First-principles data

delafossite silver chromite (#166) by r²SCAN+U -> computed E_g^dir 2.53 eV; vs experiment: smallest direct gap = 2.9 eV (powder, diffuse reflectance)
PdPt2S6 (#164) by r²SCAN+rVV10 -> computed E_g^dir 0.73 eV
Cs2TlBiF6 (#225) by HSE -> computed E_g^dir 3.90 eV
ice XIc (water) by r²SCAN+rVV10 -> computed E_g^dir 6.39 eV; vs experiment: H2O (ice, P63/mmc): optical gap = 7.4 eV (ultraviolet absorption edge)